Formula  Symmetry  Theory  Remark  Volume [Å³/atom]  measured
rock-salt CrN  Fm-3m  PET-OMat-S (machine-learned potential)  not the ground state  9  volume = 8.92 Å³/atom (diffraction)
CdPbPSb  R3m  RPBE  -  35  -